DFT results

Task: estimate the PBEsol result for InAl2PAs2 in I-4m2, tetragonal (remark: doubtful).
Answer: static permittivity 12.9

Experiment gives unstrained RbBr (rocksalt, Fm-3m) a band gap of 7.4 eV.
Q: What does r2SCAN+D4 give for RbBr in Fm-3m (on the lattice of RbCl)?
A: The calculated smallest direct gap is 5.309 eV.

When GeO2 (P42/mnm) is measured, the bulk modulus is 247 GPa (powder, diamond-anvil X-ray diffraction).
Q: What does PBEsol give for rutile GeO2?
A: The bulk modulus is 230 GPa.

Task: estimate the r2SCAN result for K2CaF4 in I4/mmm, tetragonal.
Answer: calculated smallest direct gap 6.749 eV

Q: What does PBEsol give for antiperovskite Lu3InN?
A: The energy of formation is -1.08 eV/atom.

In the lab, unstrained C (graphite (A9), P63/mmc) shows a = 2.461, c = 6.707 Å. In the lab, unstrained C (lonsdaleite (hexagonal diamond), P63/mmc) shows a density of 3.51 g/cm³ (calculated density).
Q: What does rev-vdW-DF2 give for 2H graphite (C) ((0001) biaxial strain, ε = -0.5%)?
A: The lattice constant a is 2.453 Å, the lattice constant c is 6.574 Å, the density is 2.329 g/cm³, the mean distance to the nearest neighbour is 1.416 Å, the shortest distance from C to its first shell of neighbours is 1.416 Å and the longest distance from C to its first shell of neighbours is 1.416 Å.

When unstrained Ni3Sn2S2 (R-3m) is measured, the band gap is 0 eV (metallic, no gap).
Q: What does PBEsol give for shandite Ni3Sn2S2 ((0001) biaxial strain, ε = +0.75%)?
A: The calculated band gap is 0.00 eV.

Measurements on unstrained Mo (Im-3m) find a volume of 15.57 Å³/atom (diffraction).
Q: What does r2SCAN give for Mo in Im-3m, cubic ([111] axis strained uniaxially by +1%)?
A: The volume is 15.7 Å³/atom.

Task: estimate the PBE result for CuS in P63/mmc, hexagonal.
Answer: calculated band gap 0.00 eV

Q: What does LDA give for NaYS2 in R-3m, rhombohedral?
A: The bulk modulus is 54 GPa.

Q: What does LDA give for CaZn2As2 in P-3m1, trigonal?
A: The mean electron mass is 0.22 m_e.

Q: What does PBEsol give for LaSnPb2 in P4/mmm, tetragonal?
A: The longitudinal speed of sound in a polycrystal is 3.064 km/s, the transverse speed of sound in a polycrystal is 1.633 km/s and the elastic Debye temperature is 178.3 K.